Computed values

BiCrCl6 (C2) was studied in r2SCAN+U+rVV10 shifted to the HSE06 gap, where its long-wavelength refractive index equals 2.01, its electronic dielectric constant equals 4.05, its n(589 nm) equals 2.08, its static electronic birefringence equals 0.093, its birefringence Δn at 589 nm equals 0.105 and its V_d equals 20.
Within r2SCAN shifted to the HSE06 gap, WLi2SiN4 (I-4) is found to have a long-wavelength refractive index of 2.25, an electronic dielectric constant of 5.08, a n(589 nm) of 2.33, a static electronic birefringence of 0.067, a birefringence Δn at 589 nm of 0.072 and a V_d of 22.
Within r2SCAN+rVV10 shifted to the HSE06 gap, ThBa3S7 (Imm2) is found to have a long-wavelength refractive index of 2.25, an electronic dielectric constant of 5.05, a n(589 nm) of 2.35, a static electronic birefringence of 0.080, a birefringence Δn at 589 nm of 0.088 and a V_d of 17.
Within r2SCAN shifted to the HSE06 gap, Li2NbVOs2Ge2 (P-4m2) is found to have a long-wavelength refractive index of 4.84, an electronic dielectric constant of 23.4, a n(589 nm) of 5.08, a static electronic birefringence of 0.007, a birefringence Δn at 589 nm of 1.046 and an optical absorption edge at 1 μm⁻¹ (direct transitions only) of 1.50 eV.
Within r2SCAN+rVV10 shifted to the HSE06 gap, LiCeTeSe (R3m) is found to have a long-wavelength refractive index of 2.45, an electronic dielectric constant of 6.00, a n(589 nm) of 2.61, a static electronic birefringence of 0.085, a birefringence Δn at 589 nm of 0.110 and an optical absorption edge at 1 μm⁻¹ (direct transitions only) of 2.37 eV.
Within r2SCAN shifted to the HSE06 gap, BiAg2KF8 (P-1) is found to have a long-wavelength refractive index of 1.74, an electronic dielectric constant of 3.04, a n(589 nm) of 1.83, a static electronic birefringence of 0.219, a birefringence Δn at 589 nm of 0.286 and a V_d of 5.7.
Within r2SCAN+rVV10 shifted to the HSE06 gap, SmKCs2Cl6 (Fm-3m) (remark: 4f levels left out) is found to have a long-wavelength refractive index of 1.63, an electronic dielectric constant of 2.64, a n(589 nm) of 1.65, a V_d of 44, an optical absorption edge at 1 μm⁻¹ (direct transitions only) of 6.70 eV and a calculated absorption onset energy minus bandgap of 0.16 eV.
Within r2SCAN shifted to the HSE06 gap, CrVO4-type AlPO4 is found to have a long-wavelength refractive index of 1.66, an electronic dielectric constant of 2.75, a n(589 nm) of 1.67, a static electronic birefringence of 0.025, a birefringence Δn at 589 nm of 0.025 and a V_d of 96. In the lab, AlPO4 (P3221) shows an electronic permittivity of 2.32 (in the basal plane, optical value quoted from Weber's handbook). In the lab, AlPO4 (berlinite) shows a refractive index of 1.529 (at 589 nm, single tabulated index).